First-principles data

Compound	Space group	Case	Functional	Remark	Result	experiment
NiPS3 (nickel phosphorus trisulfide)	C2/m	biaxial ε_∥ = +1.5%, (001) plane	DFT (LDA)	-	computed VBM–CBM gap 0.36 eV	unstrained NiPS3 (monoclinic layered, C2/m): band gap = 1.8 eV (single crystal, spectroscopic ellipsometry)
TaTiC2	R-3m	-	DFT-PBE	-	density of states within about 0.2 eV of the Fermi energy 0.298 states/eV per atom	-
ScTaO4 (scandium tantalate)	P-4m2	-	DFT-PBE	-	wavenumber of the lowest-lying optical phonon at the Brillouin zone centre (negative if imaginary) -131.3 1/cm	-
InTaO4 (indium tantalate)	Cmmm	-	DFT-r2SCAN	-	conduction-band effective mass 0.72 mₑ	-
2H-BaMnO3	P63/mmc	-2% biaxial strain in the (10-10) plane	DFT-PBEsol	not the ground state	cell volume per atom 13.1 Å³/atom	unstrained BaMnO3 (P63/mmc): volume = 13.54 Å³/atom (diffraction)
CrTiB3	Cmcm	-	SevenNet-0 (machine-learned potential)	-	bulk modulus B 226 GPa	-
FePtB2	I-4m2	-	DFT-PBEsol	-	computed VBM–CBM gap 0.00 eV	-
Ga4Te2SeS	-	sheet, +1% uniaxial strain along the shortest lattice vector	DFT (LDA)	-	ionization potential 5.62 eV	-
Al4CuNi3	R-3m	biaxial ε_∥ = -1%, (0001) plane	DFT-PBEsol	-	cell volume per atom 11.8 Å³/atom	-
SnGe3Si2N8	Pm	biaxial ε_∥ = +1%, (001) plane	DFT-PBEsol	-	conduction-band effective mass 0.30 mₑ	-
LaLiGeP2	Pmmm	-	DFT-PBE	-	cell volume per atom 19.6 Å³/atom	-
Pb2SiC2	R3m	-	DFT (LDA)	-	formation energy from the elements 1.34 eV atom⁻¹	-
Zr2WHfSi4	Pm	under uniaxial strain of -1% in the [010] direction	PET-OMAD-S (machine-learned potential)	-	cell volume per atom 16.1 Å³/atom	-
BeF2	P6222	-	DFT-PBEsol	-	cell volume per atom 12.3 Å³/atom	volume = 12.43 Å³/atom (diffraction)
Hf2MgO5	Cmcm	under uniaxial strain of +2.25% in the [001] direction	WC	doubtful	conduction-band effective mass 0.46 mₑ	-
SnVS4	P-3m1	-	DFT (LDA)	-	cell volume per atom 18.8 Å³/atom	-
TiHfPb2O6	P4/mmm	6 GPa	mBJ	-	computed VBM–CBM gap 2.28 eV	-
PbSnGe2Se4	Pm	biaxially strained by +2.25% in the (001) plane, cell otherwise fixed	rVV10	doubtful	conduction-band effective mass 0.34 mₑ	-
Nb2AgNaO6	R3	-	DFT (LDA)	doubtful	conduction-band effective mass 0.93 mₑ	-
tetragonal hafnium oxide	-	-	MACE-MPA-0+D3(BJ) (machine-learned potential)	-	cell volume per atom 11.0 Å³/atom	HfO2 (P21/c): volume = 11.53 Å³/atom (diffraction)
SnZrS2Se2	P2/m	biaxial ε_∥ = +1.5%, (100) plane	PBE+D3(BJ)	-	cell volume per atom 23.9 Å³/atom	-
Mg2BaP2	P-3m1	biaxial ε_∥ = +0.75%, (0001) plane	DFT-PBEsol	-	wavenumber of the lowest-lying optical phonon at the Brillouin zone centre (negative if imaginary) 106.9 1/cm; mean electronic dielectric constant ε_∞ 8.568; direction-averaged n(0) 2.927	-
RuCoAl2	P4/mmm	-	DFT-PBEsol	-	bulk modulus B 204 GPa	-
AlBP2	P-6m2	-	PBE+D3(BJ)	-	density ρ 2.117 g/cm³; ⟨d_NN⟩ 2.097 Å; a 3.631 Å; mean distance between the phosphorus site and the 3 closest atoms 2.097 Å	-
Nb3TaC2N2	C2/m	biaxial ε_∥ = +1.5%, (100) plane	SevenNet-0 (machine-learned potential)	-	cell volume per atom 11.4 Å³/atom	-
zinc-blende InAs	F-43m	-	DFT-HSE06	-	computed direct gap E_g,dir 0.367 eV	band gap = 0.36 eV (cubic, 300 K)
CdCaB4H16	Cmm2	-	DFT-PBEsol	-	conduction-band effective mass 1.02 mₑ	-
stannite-type copper zinc germanium selenide	-	biaxial ε_∥ = -1.5%, (001) plane	DFT-PBEsol	-	out-of-plane strain ε_⊥ for the (001) orientation 1.861 %	-
AlInGa2P4	P3m1	P3m1 ordering, 10% unlike pairs	DFT-PBEsol	-	formation energy from the elements -0.36 eV atom⁻¹	-
Co2NiPt	P4mm	-	DFT-PBE	-	net magnetic moment μ 1.17 μB/atom	-
Pb2ZrTiO6 (PZT 50/50)	Pmm2	biaxial ε_∥ = +2.4%, (001) plane	SevenNet-l3i5 (machine-learned potential)	-	strain energy 7.056 meV/atom; mean in-plane stress (negative in compression) 3.562 GPa	-
VYTbC2	Pnma	-	DFT-PBE	-	cell volume per atom 16.7 Å³/atom	-